DFT results

compound & symmetry & case & functional & remark & formation energy per atom [eV atom⁻¹] & measured \\
\hline
Al2PSb & P-4m2 & - & r²SCAN & - & -0.44 & - \\
Cs5Mn2FeO6 & I-42d & - & PBE+U & - & -1.60 & - \\
Pt2AgCu & Fm-3m & - & PBEsol & - & 0.11 & - \\
tetragonal TiSnO$_{4}$ & P$\bar{4}$m2, no. 115 & - & r²SCAN & doubtful: it includes the strain energy of another functional's geometry & -2.48 & - \\
monoclinic TiHfGe$_{2}$Si$_{2}$ & C2, no. 5 & - & SevenNet-l3i5 (machine-learned potential) & - & -0.46 & - \\
monoclinic In$_{2}$Al$_{4}$PAs$_{5}$ & Cm, no. 8 & - & r²SCAN & doubtful: it includes the strain energy of another functional's geometry & -0.55 & - \\
cubic tricopper silicide (Cu$_{3}$Si) & Fm$\bar{3}$m, no. 225 & - & PET-OMat-S (machine-learned potential) & - & -0.01 & Cu3Si (phase not stated): formation enthalpy -0.0352 eV/atom \\
orthorhombic TaIrNi & Pnma, no. 62 & - & PBEsol & - & -0.32 & - \\
trigonal In$_{2}$AsSb & P3m1, no. 156 & - & PBEsol+D3 & - & -0.12 & - \\
CuInS2 & R3m & - & PBEsol & - & -0.45 & CuInS2 (I-42d): formation enthalpy -222 kJ/mol (give or take 0.034, from 902 to 1,110 K, by Knudsen-cell mass spectrometry) \\
Ir4ZrGa3 & Im-3m & - & PBEsol & - & -0.50 & - \\
tetragonal CdSnO$_{2}$ & P4mm, no. 99 & - & PBEsol+D3 & doubtful: it includes the strain energy of another functional's geometry & -1.05 & - \\
Ru2RhNi & Pmmm & - & AM05 & doubtful: it includes the strain energy of another functional's geometry & 0.12 & - \\
orthorhombic GaAlAsBi & I2$_{1}$2$_{1}$2$_{1}$, no. 24 & - & MACE-MPA-0 (machine-learned potential) & - & -0.14 & - \\
tetragonal Hg$_{2}$GaAlS$_{4}$ & I$\bar{4}$, no. 82 & - & PBE & - & -0.38 & - \\
hexagonal La$_{5}$Pb$_{3}$ & P6$_{3}$/mcm, no. 193 & - & PBE+D3(BJ) & - & -0.57 & formation enthalpy -575.7 kJ/mol (direct isoperibol calorimetry) \\
tetragonal KYZr$_{2}$O$_{6}$ & P4/mmm, no. 123 & - & PBEsol & - & -3.15 & - \\
trigonal Hg$_{6}$S$_{5}$Te & P3m1, no. 156 & - & revPBE & - & -0.27 & - \\
monoclinic Ni$_{8}$GeSi$_{7}$ & Pm, no. 6 & - & LAK & doubtful: it includes the strain energy of another functional's geometry & -0.29 & - \\
tetragonal Sr$_{2}$HfMnO$_{6}$ & P4/mmm, no. 123 & started as Pmmm & AM05 & doubtful: it includes the strain energy of another functional's geometry & -2.88 & - \\
orthorhombic Au$_{2}$GaAl$_{3}$ & Pmmm, no. 47 & - & PBE+D3(BJ) & - & -0.07 & - \\
trigonal PtFe$_{2}$ & P$\bar{3}$m1, no. 164 & - & MACE-MPA-0 (machine-learned potential) & - & -0.01 & - \\
orthorhombic FeTaS$_{4}$ & Cmmm, no. 65 & - & MACE-MPA-0 (machine-learned potential) & - & -0.58 & - \\
hexagonal Li$_{2}$CS$_{3}$ & P6$_{3}$/mcm, no. 193 & - & r²SCAN & - & -0.64 & - \\
Mg5Cd3S8 & P222 & - & PBEsol & - & -1.12 & - \\
monoclinic PbSi$_{3}$CGe$_{3}$ & Cm, no. 8 & - & LAK & doubtful: it includes the strain energy of another functional's geometry & 0.33 & - \\
cubic Ni$_{3}$HgC & Pm$\bar{3}$m, no. 221 & - & LDA & - & 0.03 & - \\
tetragonal SrCaVO$_{4}$ & I4mm, no. 107 & - & BLYP & doubtful: it includes the strain energy of another functional's geometry & -3.03 & - \\
rhombohedral Mn$_{2}$FeTe$_{3}$ & R$\bar{3}$c, no. 167 & - & PET-OMat-S (machine-learned potential) & - & -0.04 & - \\
cubic LiPtAgGa & F$\bar{4}$3m, no. 216 & - & MACE-MPA-0 (machine-learned potential) & - & -0.44 & - \\
trigonal Mn$_{2}$SeTe & P3m1, no. 156 & - & MACE-MPA-0 (machine-learned potential) & not the ground state & -0.27 & - \\
trigonal Nb$_{2}$S$_{2}$SeTe & P3m1, no. 156 & - & PBE & doubtful: it includes the strain energy of another functional's geometry & -0.79 & - \\